Calculated properties

* C10HgMn2O10 (space group P-1), +4.5% (010) biaxial strain, out-of-plane dimension fixed: r2SCAN+rVV10 (remark: without LO-TO splitting) highest-frequency Γ mode without LO–TO splitting 2128 cm^-1
* HfFe4Ag (space group F-43m): LAK magnetic moment 1.50 Bohr magnetons per atom
* PbSnSe2 (space group Amm2), +1% [010] uniaxial strain: r2SCAN+rVV10 energy difference ΔE with respect to the unstrained lattice 0.490 meV/atom, stress along the uniaxial loading direction (positive for tension) 0.598 GPa
* BaCa2Sn (space group Cmcm): r2SCAN d_max from Ca to its first coordination shell 3.275 angstrom
* Ti4VIn3 (space group I4/mmm): r2SCAN V/N 17.9 A^3/atom
* Cu6Ga2BiSb (space group P-6m2): LDA calculated VBM–CBM gap 0.00 eV
* Ga4Al3InAs6Sb2 (space group Cm), +2.4% uniaxial strain along [100]: PBEsol V/N 25.3 A^3/atom
* Ni2AgRu4 (space group Imm2): r2SCAN-L near-Fermi-level density of states (DOS, window half-width ≈ 0.2 eV) 0.988 states/eV per atom
* C10H5ClO3 (space group P-1), at 4 GPa: r2SCAN+D3(BJ) V/N 9.0 A^3/atom; vs observed: C10H5ClO3 (P-1) at ambient pressure: volume 10.95 Å³/atom (100 K, diffraction)
* CsGaSe2 (space group C2/c): PBEsol V/N 33.3 A^3/atom
* ordered Cs0.5K2.5As (space group P3m1): r2SCAN V/N 39.2 A^3/atom
* Ta2PdSb3 (space group P-4m2): PET-OMat-S (machine-learned potential) C44 62.18 GPa, Hill-averaged Poisson ratio 0.301, longitudinal sound speed in the polycrystalline material 4.255 km/s, transverse sound velocity v_t of the polycrystalline aggregate 2.272 km/s, Debye temperature derived from elastic moduli 275.2 K
* HgGaSbSe (space group R3m): PBEsol+D3(BJ) formation energy -0.20 eV atom⁻¹
* CoAl3 (space group P63/mmc), +2.25% uniaxial strain along [0001]: r2SCAN near-Fermi-level density of states (DOS, window half-width ≈ 0.2 eV) 0.190 states/eV per atom, energy difference ΔE with respect to the unstrained lattice 6.101 meV/atom, stress along the uniaxial loading direction (positive for tension) 6.122 GPa
* Fe4Co2PdNi (space group P4mm): LDA magnetic moment 1.90 Bohr magnetons per atom
* V4ZnAlC2 (space group P-6m2), +3% [1-100] uniaxial strain: r2SCAN average transverse strain -0.635 %
* C5H5FAtN (space group P2_1/m): r2SCAN+D4 V/N 14.3 A^3/atom
* AuSbO2 (space group R-3m), -3% biaxial strain parallel to (0001): MS1 V/N 16.9 A^3/atom
* SrCu3Ge4O12 (space group Im-3): PBEsol min. optical phonon freq. at Γ (imag. as negative) 130.2 cm^-1
* ZrNb3C2P2 (space group P3m1): HSE06 V/N 13.9 A^3/atom
* MgV4Co5 (space group P4/mmm): MS0 (remark: doubtful: it includes the strain energy of another functional's geometry) formation energy -0.31 eV atom⁻¹
* MoCoGaC (space group P6_3mc): LDA (remark: doubtful: it includes the strain energy of another functional's geometry) energy per atom referenced to the P-3m1 structure -12.46 meV/atom
* CdO (cadmium oxide) (space group Fm-3m): optB88-vdW V/N 13.3 A^3/atom; vs observed: volume 12.95 Å³/atom (diffraction)
* TiHf2VO8 (space group C222), -2% biaxial strain in the (100) plane: PBEsol near-Fermi-level density of states (DOS, window half-width ≈ 0.4 eV) 0.294 states/eV per atom, spin polarisation near the Fermi level 89.46 %, highest spin moment of any atom 0.794 Bohr magnetons, energy difference ΔE with respect to the unstrained lattice 6.304 meV/atom, mean in-plane normal stress in the tension-positive convention -4.030 GPa